DFT (LDA) predicts that Si5GeSn4 [#119] (at 2 GPa) has an atomic volume of 24 Å³ per atom. DFT (LDA) gives MoAl5 [#38] an atomic volume of 15 Å³ per atom. Experimentally, MoAl5 (R-3c) has a volume of 15.47 Å³/atom (diffraction). HSE03 predicts that Ti4NiPd [#123] has an atomic volume of 15 Å³ per atom. PET-OMat-S (machine-learned potential) gives Al4P3As [#38] (-3% biaxial strain in the (010) plane) an atomic volume of 21 Å³ per atom. HSE06+D3(BJ) predicts that SiP [C2/m] has an atomic volume of 19 Å³ per atom. Measurements on SiP (Cmc21) find a volume of 20.64 Å³/atom (293 K, diffraction). r2SCAN-L predicts that Ti4Si2CN [#164] has an atomic volume of 13 Å³ per atom. DFT-r2SCAN gives Ti3Au [P4/mmm] an atomic volume of 17 Å³ per atom. Experimentally, Ti3Au (Pm-3m) has a volume of 17.83 Å³/atom (diffraction). DFT-PBEsol predicts that CoGe2 [Pnnm] has an atomic volume of 15 Å³ per atom. r2SCAN+D3(BJ) gives wurtzite AlN [P63mc] an atomic volume of 10 Å³ per atom. When it is measured, the volume is 10.43 Å³/atom (diffraction). DFT-PBEsol predicts that In5N3P2 [R-3m] has an atomic volume of 16 Å³ per atom. MACE-MPA-0 (machine-learned potential) gives NbIr3 [#194] an atomic volume of 15 Å³ per atom. Experiment gives NbIr3 (Pm-3m) a volume of 14.72 Å³/atom (diffraction). DFT-PBEsol gives Ba4N2HBr [#166] (-1.5% biaxial strain in the (0001) plane) an atomic volume of 25 Å³ per atom. PET-OMat-S (machine-learned potential) gives TaNi5 [Cmmm] (-1.5% biaxial strain in the (001) plane) an atomic volume of 12 Å³ per atom. DFT-r2SCAN predicts that SrSe [#194] has an atomic volume of 31 Å³ per atom. When SrSe (Fm-3m) is measured, the volume is 30.23 Å³/atom (diffraction). PET-OMAD-S (machine-learned potential) gives InAl4Sb3As2 [#119] an atomic volume of 28 Å³ per atom. DFT-HSE06 gives pyrite-type IrO2 an atomic volume of 10 Å³ per atom. Experiment gives IrO2 (P42/mnm) a volume of 10.68 Å³/atom (diffraction). DFT-HSE06 gives Pb2CdS2Se [#164] an atomic volume of 25 Å³ per atom. r2SCAN+D3(BJ) gives Bi4Sb2S3 [#164] (+0.75% biaxial strain in the (0001) plane) an atomic volume of 29 Å³ per atom. PET-OMAD-S (machine-learned potential) gives Mg2Rh [#15] an atomic volume of 16 Å³ per atom. DFT-r2SCAN predicts that BaMgOS [#186] has an atomic volume of 23 Å³ per atom. EAM (force field) gives Ta2NiAl3 [#194] (at 10 GPa) (remark: doubtful: it relaxed to a cell whose proportions differ from the given one's by over 8%) an atomic volume of 15 Å³ per atom. DFT-r2SCAN predicts that CaMn2P2 [#164] (-1.5% uniaxial strain along [0001]) has an atomic volume of 18 Å³ per atom. PBE0-1/3+SOC predicts that CsNaGe2F6 [#6] has an atomic volume of 24 Å³ per atom. DFT (LDA) gives FeNbF6 [#225] (-1% biaxial strain in the (001) plane) an atomic volume of 15 Å³ per atom. As measured, unstrained FeNbF6 (R-3) has a volume of 14.85 Å³/atom (diffraction).